fluorite-type strontium dichloride (Fm-3m, #225) | RPBE | volume: 30.9 Å³/atom; vs observed: volume 28.30 Å³/atom (diffraction)